monoclinic AlGaO3 (C2/c) (+1.6% (001) biaxial strain, out-of-plane dimension fixed) was studied in DFT-r2SCAN, where its directionally averaged hole effective mass (harmonic mean) equals 2.053 m_0, its energy difference ΔE with respect to the unstrained lattice equals 6.693 meV per atom and its ⟨σ_∥⟩ (tension positive) equals 7.108 GPa. Na2PdNiH6 (P-3m1) was studied in TPSS, where its calculated electronic band gap equals 0.00 eV. Ni12In2AlGa (I4/mmm) was studied in PET-OMat-S (machine-learned potential), where its cell volume per atom equals 12.2 Å^3/atom. trigonal Ni2CoAl3 (P3m1) was studied in AM05, where its cell volume per atom equals 12.4 Å^3/atom. Within DFT-r2SCAN, monoclinic Ta2Re2S6TeSe (Cm) is found to have a mass density of 7.333 g/cc, an average nearest-neighbor distance of 2.444 Å, an a-axis lattice constant of 11.80 Å, a lattice constant b of 6.503 Å, a c of 8.874 Å and a lattice angle β of the conventional cell of 131.1 deg. rhombohedral SrLa2SnO6 (R-3) was studied in SCAN, where its calculated E_g^dir equals 4.883 eV. tetragonal HfAu8 (I4/mmm) was studied in DFT-HSE06, where its density of states within about 0.2 eV of the Fermi energy equals 0.367 states/eV per atom. tetragonal BaLaS2F (P4/nmm) was studied in DFT-r2SCAN, where its ΔE_f equals -2.96 eV per atom. Mo2ZrTiSi4 (Pm) was studied in PET-OMAD-S (machine-learned potential) (remark: without LO-TO splitting), where its top zone-centre optical mode equals 446 1/cm. monoclinic C10H4F3NO2S (P21/c) was studied in r2SCAN+D3(BJ), where its cell volume per atom equals 10.9 Å^3/atom. In experiments on it, the volume is 11.35 Å³/atom (120 K, diffraction). LiCd2InSe4 (I-42m) was studied in GW (G0W0 from PBE), where its calculated electronic band gap equals 2.12 eV. orthorhombic Sc3Hf2TaIr6 (Cmmm) was studied in DFT-r2SCAN, where its calculated electronic band gap equals 0.00 eV.